HSE06 gives sodium bismuth oxide (NaBiO2) in C2/c, monoclinic a theoretical direct band gap of 2.00 eV. r²SCAN gives strontium copper indium nitride (Sr8Cu3In4N5) in Immm, orthorhombic a formation enthalpy of -0.63 eV/atom. BEEF-vdW gives BaGe6N8 in Imm2 (compare: mixture) a DFT formation energy E_form (BEEF-vdW) of -0.159 eV/atom, a BEEF-vdW ensemble standard deviation of the formation energy of 0.112 eV/atom, an ensemble error estimate for the energy with respect to the mixture of competing phases of 6 meV atom⁻¹ and a proportion of ensemble members predicting it to be more stable than the competing-phase mixture of 100 %. r²SCAN gives Sc5As4Te in Immm, orthorhombic a theoretical E_gap of 0.00 eV. HSE06 gives barium bismuth oxide (Ba2Bi2O5) in P21/c, monoclinic a theoretical direct band gap of 3.00 eV and a theoretical band gap including spin-orbit coupling of 2.81 eV. r2SCAN+DMFT at 600 K with a fixed double counting, paramagnetic gives intermetallic Fe5CoGa2 in Pbam, orthorhombic a DMFT bandgap E_g in the PM phase of 0.0 eV, a largest instantaneous local magnetic moment along one axis from DMFT of 2.36 Bohr magnetons and a DMFT long-time local moment along one axis in the paramagnetic state, maximum over sites of 1.85 Bohr magnetons. r2SCAN+U predicts that the (111) surface plane of double perovskite NiMnSc2O6 has a surface energy σ of 1.47 J m-2. r²SCAN gives intermetallic Sm4Co3Ga16 in P4/mmm, tetragonal a shear modulus of 66 GPa and a Young's modulus of 160 GPa. spin-polarised G0W0 from r2SCAN (with PBEsol+U's spin-orbit coupling added) gives iron zirconium niobium oxide (FeZrNbO6) in P42nm, tetragonal a CBM spin splitting (G0W0+SOC, r²SCAN starting point) of 0.00 eV, a r2SCAN+G0W0 band gap with SOC of 3.22 eV and a r2SCAN+G0W0+SOC separation between the conduction band edge and the lowest unoccupied d state of 0.00 eV. Experimentally, CoSnF6 (R-3) has a volume of 13.65 Å³/atom (diffraction). r2SCAN+U predicts that cobalt tin fluoride (CoSnF6) in R-3, rhombohedral has an atomic volume of 13.4 Å³ per atom. r²SCAN predicts that magnesium cobalt silicide (MgCo2Si) in P4/mmm, tetragonal has a shear modulus of 100 GPa and a Young's modulus of 242 GPa. r²SCAN predicts that the (110) surface plane of TlAsO2 in Cc, monoclinic has a surface energy σ of 0.15 J m-2. the spin-polarised Bethe-Salpeter equation (on G0W0's levels from HSE06) gives double perovskite Sr2CuTeO6 a lowest ligand-field (d→d) transition energy in the Bethe-Salpeter approach of 1.10 eV. r²SCAN predicts that intermetallic WIr2 in Pnma, orthorhombic has an incompressibility of 370 GPa. HSE06 predicts that HgGa2Se3 in P21/m has a theoretical direct band gap of 1.90 eV and a theoretical band gap including spin-orbit coupling of 1.90 eV. r²SCAN predicts that the (110) surface plane of intermetallic ZrWTc2 in Fm-3m, cubic has a WF of 4.45 eV. diffusion Monte Carlo on cohesion (with LDA's fixed nodes) predicts that BaAl4S7 in Pmn21 has a DMC atomization energy per atom of 4.67 eV/atom. r²SCAN gives the (102) surface plane of Ho2O2Se in I4/mmm, tetragonal a surface energy σ of 0.99 J m-2. Measurements on BaSe (Fm-3m) find a band gap of 3.42 eV (NaCl structure, 2 K, indirect, X-Gamma). r2SCANh gives rock-salt BaSe in Fm-3m a theoretical E_gap of 2.92 eV. r²SCAN gives As4S in Pmma, orthorhombic a net spin moment of 0.00 μB per atom. r²SCAN gives intermetallic Mn9Fe4Ga11 in Cmmm, orthorhombic an atomic volume of 14.0 Å³ per atom. Experiment gives AgInTe2 (I-42d) a band gap of 1.0 eV. G0W0 with spin-orbit coupling gives silver indium telluride (AgInTe2) in I-42d, tetragonal a theoretical E_gap of 0.83 eV. HSE06 gives ZnSnAsP in I212121, orthorhombic a theoretical direct band gap of 1.20 eV. r²SCAN gives LaNi2GeH in Cmcm an atomic volume of 14.3 Å³ per atom.